Simulation summary

[MACE-MPA-0 (machine-learned potential)] AlGa₆As₇ in R3, neutral Ga vacancy (VGa) (site 1 of 2), 42-atom cell, from the pure elements: energy of formation = 2.25 eV
[r2SCAN] VPd3Au12 in P4/mmm, neutral Pd-on-Au antisite (site 2 of 5), 32-atom cell: mean outward NN displacement Δr around the defect = -0.022 Å, maximum atomic displacement in the host lattice = 0.036 Å
[LDA] hafnium diselenide in R3̄m, two-dimensional crystal, 2 layers: cleaving energy = 0.17 J/m^2
[HSE06] LaNa₂SbTe₂S₂ in P2/m: theoretical bandgap energy = 1.65 eV
[r2SCAN+D3(BJ)-ATM] ordered CsBr₀.₆I₀.₄ in C2/m, neutral interstitial I (Iᵢ), 30-atom cell, from the pure elements (remark: doubtful: it includes the strain energy of another functional's geometry): energy of formation = 0.28 eV
[r2SCAN+D3(BJ)-ATM] MoNb₇ in I4/mmm, (100) surface, 4.6 Å film: surface energy γ = 2.62 J/m^2
[r2SCAN+SOC] Cd2Hg2ZnSe5 in I-4m2: E_f = -0.57 eV per atom
[HSE06] Al₂K₂O₃F₂ in C2/m: cell length a = 11.29 Å, lattice constant b = 8.197 Å, c-axis lattice parameter = 6.150 Å; vs experimental value: a = 11.217, b = 8.164, c = 6.123 Å (cell quoted from ICSD 421736, on the paper's own axes)
[HSE06] In8SeS7 in Pm, O substituting for S (site 4 of 7), 1 in 14: substitutional energy = -0.94 eV
[r2SCAN-L] ilmenite-type calcium stannate, Ba on the Ca site (BaCa), 1 in 6 (remark: doubtful: it includes the strain energy of another functional's geometry): substitutional energy = 0.88 eV
[PBEsol] hcp Ca in P63/mmc, (0001) surface, 9.6 Å film: theoretical bandgap energy = 0.00 eV; vs experimental value: bulk Ca (fcc, Fm-3m): band gap 0 eV (a metal, no gap)
[PBEsol] PdRhHf₄ in Cmmm, (010) surface, 10.5 Å film: WF = 4.21 eV
[PBEsol] BiZnK₂Cs₂Sb in R3m: longitudinal wave speed c_L in a polycrystal = 2.233 km s⁻¹, polycrystalline transverse sound velocity = 1.236 km s⁻¹, Debye characteristic temperature from elastic data = 113.8 K
[PBEsol] CoTi in Pnma, (010) surface, 10.2 Å film (remark: doubtful: this method may have relaxed the cell to another structure than the given one): DOS within ~0.2 eV of E_F = 1.022 states/eV per atom
[BEEF-vdW] PtSn₂S₃Se₃ in P3m1: K_0 = 23 GPa
[HISS] GaIn₂PSb₂ in I4̄m2, (100) surface, 10.9 Å film: valence band maximum below the vacuum level = 5.09 eV